We ran PBEsol on cubic CaPb3 (space group Pm-3m) and found that its atomic volume is 28.8 Å^3/atom. In experiments on it, the volume is 29.25 Å³/atom (diffraction).
We ran HSE06+D3 on orthorhombic Ta2Se5 (space group Pmmn) (ε_biax = -3% in the (001) plane) and found that its atomic volume is 32.0 Å^3/atom.
We ran LDA on tetragonal Fe2CoNi9 (space group P4/mmm) and found that its atomic volume is 10.2 Å^3/atom.
We ran HSE06 on cubic UCu5 (space group F-43m) and found that its atomic volume is 14.3 Å^3/atom.